Task: estimate the DFT-PBEsol result for PbGe7 (Pmm2, #25).
Answer: DOS within ~0.2 eV of EF 0.079 states/eV per atom, G_Hill 35.89 GPa, VRH Young's modulus 89.36 GPa, Voigt-Reuss-Hill Poisson ratio ν_VRH 0.245, polycrystalline longitudinal sound velocity 4.215 km s⁻¹ and polycrystalline shear wave velocity 2.450 km s⁻¹

Task: estimate the PET-OMat-S (machine-learned potential) result for Sr2HfTiO6 (Pmm2, #25) (+3% isotropic strain within the (010) plane).
Answer: V/N 14.0 Å^3/atom

Q: What does DFT (LDA) give for TaTe2 (P63/mmc, #194) (remark: doubtful: it includes the strain energy of another functional's geometry)?
A: The ΔE (vs. C2/m phase) is 49.62 meV/atom.

Q: What does DFT (LDA) give for SnSe (Pnma) (on the lattice of GeSe)?
A: The calculated band gap is 0.00 eV.
When unstrained SnSe (Pnma) is measured, the band gap is 0.88 eV (polycrystal, 95% dense, UV-Vis-NIR reflectance).

Q: What does DFT-PBE give for LaNiBN (P4/nmm) (+3% biaxial strain in the (100) plane)?
A: The c-axis lattice parameter is 7.722 Å, the calculated density is 6.854 g cm⁻³, the nearest-neighbor distance averaged over all atoms is 1.914 Å, the minimum first-shell distance around La is 2.606 Å, the maximum first-shell bond length around lanthanum is 3.168 Å and the out-of-plane strain normal to (100) is -3.154 %.
In the lab, unstrained LaNiBN (P4/nmm) shows a = 3.73, c = 7.64 Å (diffraction).

Task: estimate the PET-MAD-S 1.6+D3(BJ) (machine-learned potential) result for InAlSb2 (I-42d, #122) (+3% biaxial strain in (001), no Poisson relaxation).
Answer: lowest ω_opt(Γ) (< 0 if imaginary) 51.41 cm-1

Q: What does DFT-PBEsol give for tetragonal PbTiO3?
A: The cell length a is 3.875 Å, the c-axis lattice parameter is 4.190 Å, the calculated density is 7.997 g cm⁻³, the nearest-neighbor distance averaged over all atoms is 1.999 Å, the minimum first-shell distance around Ti is 1.776 Å and the maximum first-shell bond length around titanium is 1.968 Å.
In experiments on it, a = 3.898, c = 4.151 Å (macedonite) and the density is 7.9 g/cm³ (single crystal).

Task: estimate the DFT-PBEsol result for Si4C3Ge (Cm) (+2% uniaxial strain along [001], other dimensions held).
Answer: nearest-neighbor distance averaged over all atoms 1.958 Å, minimum first-shell distance around Si 1.877 Å and maximum first-shell bond length around silicon 2.053 Å

Task: estimate the RPBE result for CoNi7Si3Ge (Pm, #6).
Answer: DOS within ~0.4 eV of EF 0.446 states/eV per atom

Q: What does revPBE give for PbMgSeTe (R3m, #160)?
A: The formation energy per atom is -0.70 eV per atom.

Q: What does DFT-PBE give for CdSnO3 (Pnma, #62)?
A: The ΔE (vs. C2/m phase) is -54.38 meV/atom.

Q: What does SevenNet-0 (machine-learned potential) give for TaNb2Ru3 (P4/mmm, #123)?
A: The compression modulus is 216 GPa.

Task: estimate the SevenNet-l3i5 (machine-learned potential) result for Sc2YN3 (P-3m1, #164) (remark: without LO-TO splitting).
Answer: top zone-centre optical mode 614 cm-1

Task: estimate the DFT-PBE result for SnBi2Te4 (I-4m2, #119) (uniaxial [001] strain of -1%).
Answer: cell length a 6.325 Å, c-axis lattice parameter 12.45 Å, calculated density 6.983 g cm⁻³, nearest-neighbor distance averaged over all atoms 3.127 Å, minimum first-shell distance around Bi 3.114 Å and maximum first-shell bond length around bismuth 3.163 Å
Experiment gives unstrained SnBi2Te4 (trigonal, R-3m) a density of 7.49 g/cm³ (calculated from lattice parameters).

Q: What does PBE+D3(BJ) give for Ga2SeS (P3m1, #156)?
A: The V/N is 23.1 Å^3/atom.

Q: What does DFT-PBEsol give for GaAl2N3 (Cmc21, #36) (+4.5% [010]/[100] shear strain)?
A: The nearest-neighbor distance averaged over all atoms is 1.894 Å, the minimum first-shell distance around Ga is 1.945 Å and the maximum first-shell bond length around gallium is 1.960 Å.

Task: estimate the RPBE result for TiSi (Cmmm, #65) (+1.5% isotropic strain within the (010) plane).
Answer: V/N 15.0 Å^3/atom

Task: estimate the DFT-PBEsol result for an isolated sheet of SnPtSe4 (both in-plane lattice constants changed by +1%).
Answer: E_vac − E_VBM 5.51 eV

Task: estimate the DFT-PBE result for KAgBrI (R3m) (at 1 GPa).
Answer: cell length a 4.526 Å, c-axis lattice parameter 21.75 Å, calculated density 4.569 g cm⁻³, nearest-neighbor distance averaged over all atoms 3.063 Å, minimum first-shell distance around I 2.987 Å and maximum first-shell bond length around iodine 2.987 Å

Q: What does DFT-PBEsol give for Fe3Co2Ni7 (Pmm2, #25) (+1.2% isotropic strain within the (001) plane)?
A: The maximum first-shell bond length around iron is 2.494 Å and the out-of-plane strain normal to (001) is -1.378 %.

Q: What does PET-OMAD-S (machine-learned potential) give for BaSnS3 (P63/mmc, #194)?
A: The elastic stiffness constant C11 is 81.19 GPa, the elastic stiffness constant C12 is 26.25 GPa, the elastic stiffness constant C13 is 11.48 GPa, the elastic stiffness constant C33 is 100.6 GPa and the elastic stiffness constant C44 is -54.60 GPa.

Task: estimate the DFT (LDA) result for BeCl2 (P-3m1, #164) (remark: doubtful: it includes the strain energy of another functional's geometry).
Answer: ΔE (vs. Ibam phase) 171.3 meV/atom

Q: What does DFT-PBEsol give for WN (P63mc, #186) (initial space group P63mc)?
A: The cell length a is 5.667 Å, the c-axis lattice parameter is 5.729 Å, the calculated density is 16.50 g cm⁻³, the nearest-neighbor distance averaged over all atoms is 2.152 Å and the minimum nearest-neighbour distance for W is 2.145 Å.
Measurements on WN (hexagonal, P-6m2) find a density of 15940 kg/m³.

Q: What does DFT-PBE give for Sn5S4Se (C2/m, #12) (fixed Pb5S4Se cell)?
A: The nearest-neighbor distance averaged over all atoms is 2.908 Å and the average distance from the Sn site to its 6 nearest neighbors is 3.026 Å.